Simulation summary

With r2SCAN meta-GGA, we obtain for Na2Mo3Te3O16 (C2) a C46 of 4.7 GPa. With r2SCAN meta-GGA, we obtain for cubic ScTaCo₄ (F4̄3m) a C11 of 271 GPa, a C12 of 141 GPa and a C44 of 96.3 GPa. Calculations on La6P2Te3S (C2/m) with r2SCAN+rVV10 yield an imaginary part of the dielectric constant due to interband transitions at 0.5 eV of 41, an imaginary part of the dielectric constant due to interband transitions at 0.75 eV of 12, an imaginary part of the dielectric constant due to interband transitions at 1 eV of 17, an imaginary part of the dielectric constant due to interband transitions at 1.25 eV of 6.6, an imaginary part of the dielectric constant due to interband transitions at 1.5 eV of 3.1 and an imaginary part of the dielectric constant due to interband transitions at 2 eV of 1.8. With r2SCAN meta-GGA, we obtain for tetragonal Zr₃Co₅B₂ (P4/mbm) a volume of 12.5 Å³/atom. Calculations on monoclinic Ba₂Ir₂Ge₂B (C2/m) with r2SCAN meta-GGA yield a G of 32.3 GPa, an E-modulus of 82.4 GPa, a Poisson's ratio (μ) of 0.28, a density of 8.24 g cm⁻³, a bulk modulus of 59.7 GPa and an A^U of 0.73. With r2SCAN meta-GGA, we obtain for monoclinic TlReF₆ (C2/m) a magnetic ordering (Curie) temperature of 6.1 K, a mean-field critical temperature of 8.5 K, a Weiss temperature of 8.5 K, a magnon bandwidth W of 4.4 meV, a spin wave stiffness parameter Dsw of 9.7 meV Å² and an exchange constant A of 0.06 pJ/m. Calculations on orthorhombic Al₂Te₅ (Cmc2₁) with r2SCAN+rVV10 yield a hole effective mass along a of 0.31 m_0, a hole effective mass along the c axis of 0.91 m_0 and an effective mass of holes in the b direction of 2.3 m_0. Calculations on Li4Al3Ge3O12I (P-43n) with r2SCAN meta-GGA yield a distance between the nearest aluminum and oxygen atoms of 1.75 Å, a distance between the nearest germanium and oxygen atoms of 1.75 Å, a distance between the nearest lithium and oxygen atoms of 2.00 Å and a distance between the nearest lithium and iodine atoms of 2.87 Å. With r2SCAN meta-GGA, we obtain for cubic BaYMg₄ (F4̄3m) an imaginary part of the dielectric constant due to interband transitions at 3 eV of 9.4 and an imaginary part of the dielectric constant due to interband transitions at 5 eV of 2.7. With r2SCAN+rVV10, we obtain for La2Se3 (P21/m) an electron density-of-states effective mass of 0.60 m_0, an effective density of states for electrons at room temperature of 1.2e+19 cm⁻³, a gap to the next-higher conduction band of 0.68 eV, a hole effective mass of 0.96 m_0, a valence band DOS mass of 2.0 m_0 and an effective valence band density of states (300 K) of 7.1e+19 cm⁻³. Calculations on triclinic C₈H₁₂O₃ (P1̄) with r2SCAN+rVV10 yield an effective electron mass at 12° to the [011] direction of 17 m_0 and an effective electron mass at 11° to the [11̄1] direction of 28 m_0. With r2SCAN with spin–orbit coupling, we obtain for triclinic C₁₂H₁₅NOS (P1̄) a VB spin splitting of 0.00 meV, a valence-band spin-splitting constant of 0.00 eV Å, a conduction-electron spin splitting of 0.00 meV and a spin-splitting strength α in the conduction band of 0.00 eV Å. With r2SCAN meta-GGA, we obtain for Pt5ZnP (P4/mmm) a resistivity × MFP, worst axis of 15.2 ×10⁻¹⁶ Ω m². With r2SCAN meta-GGA, we obtain for monoclinic VAu (C2/m) (remark: metallic, and in good metals electrons carry most of the heat) a B/G of 3.27, a longitudinal acoustic velocity of 3.82 km/s, a transverse acoustic velocity of 1.78 km/s, a Debye velocity of 2.00 km/s, a Debye temperature (ΘD) of 237 K and a minimum lattice thermal conductivity of 0.65 W/m·K. With r2SCAN meta-GGA, we obtain for tetragonal Mn₂O₂Se (I4/mmm) a theoretical E_gap of 0.00 eV. With r2SCAN meta-GGA, we obtain for GaSn2 (C2/m) a DOS at EF with SOC of 0.49 per eV per atom. In experiments on Ti3Sb (Pm-3n), the volume is 17.76 Å³/atom (diffraction). With r2SCAN meta-GGA, we obtain for orthorhombic Ti₃Sb (Pmmn) a volume of 17.8 Å³/atom. Calculations on Pd6Au5Ge (Immm) with r2SCAN meta-GGA yield an imaginary part of the dielectric constant due to interband transitions at 3 eV of 9.4 and an imaginary part of the dielectric constant due to interband transitions at 5 eV of 5.9. Calculations on monoclinic Co₃AlO₆ (C2/m) with r2SCAN+U yield an average Bader volume per Co atom of 8.4 Å^3, an average Bader volume per Al atom of 3.1 Å^3 and an average Bader volume per O atom of 11.5 Å^3. With r2SCAN meta-GGA, we obtain for BaAg3Al2 (Cmcm) a Vzz(Ba) of -8.15 ×10²¹ V/m², a barium electric field gradient (EFG) asymmetry parameter of 0.27, a Ba NQCC (absolute value) of 46.5 MHz, a highest NQR transition frequency for Ba of 23.5 MHz, a Vzz(Al) of -0.75 ×10²¹ V/m² and an aluminum electric field gradient (EFG) asymmetry parameter of 0.16. Calculations on monoclinic LaTa(PO₄)₂(SO₄) (Cc) with r2SCAN meta-GGA yield a volume of 15.8 Å³/atom. With r2SCAN meta-GGA, we obtain for monoclinic Cu₂RhSeS₂ (C2/m) a ⟨q_Bader⟩(Cu) of 0.53 e, a ⟨q_Bader⟩(Rh) of 0.48 e, a ⟨q_Bader⟩(Se) of -0.39 e and a ⟨q_Bader⟩(S) of -0.57 e. Calculations on tetragonal FeSn₄ (I4/mmm) with r2SCAN meta-GGA yield a volume of 24.0 Å³/atom. With HSE06 hybrid DFT, we obtain for orthorhombic Sr₂AgNpS₅ (Cmc2₁) a theoretical E_gap of 0.81 eV. As measured, KHF2 (I4/mcm) has a bulk modulus of 25.1 GPa (powder). With r2SCAN meta-GGA, we obtain for tetragonal potassium bifluoride a bandgap pressure coefficient αP of 152 meV/GPa, a theoretical volume deformation potential of the band gap aV of -4.79 eV, a theoretical volume deformation potential of the minimum direct band gap of -4.91 eV and a bulk modulus of 31.5 GPa. Calculations on orthorhombic Sc₅ZrPd₆ (Immm) with r2SCAN meta-GGA yield a R(450 nm) of 22 %, a R(550 nm) of 43 %, a R(633 nm) of 58 % and a R(650 nm) of 61 %. Calculations on cubic PdRh₂S₄ (Fd3̄m) with r2SCAN meta-GGA yield a Vzz(Pd) of 0.00 ×10²¹ V/m², a Vzz(Rh) of -4.25 ×10²¹ V/m², a rhodium electric field gradient (EFG) asymmetry parameter of 0.00, a Vzz(S) of 1.70 ×10²¹ V/m², a sulfur electric field gradient (EFG) asymmetry parameter of 0.00 and a S NQCC (absolute value) of 2.86 MHz. Calculations on orthorhombic Y₂Ir₃Si₄ (Cmce) with r2SCAN meta-GGA yield an enthalpy of formation of -1.00 eV/atom. Calculations on orthorhombic Rb₂GaSb₂ (Pnma) with r2SCAN+rVV10 shifted to the HSE06 gap yield a refractive index along the a axis at 589 nm of 4.12, a refractive index n along [010] at λ = 589 nm of 2.46 and a c-axis refractive index at 589 nm of 3.22. With r2SCAN meta-GGA, we obtain for monoclinic Ca₂(BO₃)Cl (P2₁/c) a Vzz(B) of 2.73 ×10²¹ V/m², a boron electric field gradient (EFG) asymmetry parameter of 0.03, a B NQCC (absolute value) of 2.68 MHz, a highest NQR transition frequency for B of 1.34 MHz, a Vzz(Cl) of 3.03 ×10²¹ V/m² and a chlorine electric field gradient (EFG) asymmetry parameter of 0.99. Calculations on monoclinic Na₃Mn₂InSe₆ (C2/m) with r2SCAN meta-GGA yield an In NQCC (absolute value) of 16.9 MHz and a highest NQR transition frequency for In of 2.82 MHz. With r2SCAN meta-GGA, we obtain for orthorhombic SrCaSi₂ (Amm2) an enthalpy of formation of -0.56 eV/atom.